DFT results

We ran PBE+D3(BJ) on NaCl-type barium telluride (+1.5% uniaxial strain along [110]) (remark: doubtful) and found that its average electron effective mass is 0.37 m_0.
When B1 strontium oxide (at 3 GPa) is calculated with DFT (LDA), the volume per atom is 15.8 Å3/atom. In the lab, SrO (Fm-3m) at ambient pressure shows a volume of 17.01 Å³/atom (diffraction).
We ran DFT-PBEsol on fcc palladium (at 8 GPa) and found that its mean density of states in a window of roughly ±0.2 eV centred on E_F is 2.034 states/eV per atom, its mean magnitude of the group velocity on the Fermi surface is 3.091 10⁵ m/s, its G_H is 62.56 GPa, its Young's modulus (Voigt–Reuss–Hill average) is 173.0 GPa, its elastic stiffness c11 is 294.1 GPa and its elastic stiffness c12 is 222.3 GPa. When Pd (Fm-3m) at ambient pressure is measured, the shear modulus is 48.3 GPa, the Young's modulus is 121 GPa, the C11 is 227 GPa (single crystal) and the C12 is 173 GPa (single crystal, 298 K).
When Mg2BaSb2 (P-3m1, #164) (-0.8% biaxial strain in the (0001) plane) is calculated with PET-OMAD-S+D3(BJ) (machine-learned potential), the average lattice thermal conductivity at 300 K is 6.765 W/m·K, the κ_L perpendicular to c at 300 K is 6.379 W/m·K, the c-axis lattice thermal conductivity at 300 K is 7.538 W/m·K and the κ_l,avg (300 K, no isotope scattering) is 6.881 W/m·K.
When wurtzite indium nitride is calculated with DFT-HSE06, the calculated smallest valence-to-conduction band gap at the same k-point is 0.729 eV. In the lab, InN (P63mc) shows a band gap of 0.67 eV (direct).
When TaNbGe (P3m1) is calculated with DFT-PBE, the mean density of states in a window of roughly ±0.2 eV centred on E_F is 0.535 states/eV per atom and the mean magnitude of the group velocity on the Fermi surface is 3.952 10⁵ m/s.
When GaAlP2 (P3m1) (+2% biaxial strain in the (0001) plane) is calculated with PET-OMat-S+D3(BJ) (machine-learned potential), the volume per atom is 20.9 Å3/atom.
When RuCoSi2 (P4/mmm) is calculated with DFT-PBEsol, the mean density of states in a window of roughly ±0.2 eV centred on E_F is 0.456 states/eV per atom, the mean magnitude of the group velocity on the Fermi surface is 3.889 10⁵ m/s, the G_H is 89.84 GPa, the Young's modulus (Voigt–Reuss–Hill average) is 241.3 GPa, the elastic stiffness c11 is 392.7 GPa and the elastic stiffness c12 is 203.8 GPa.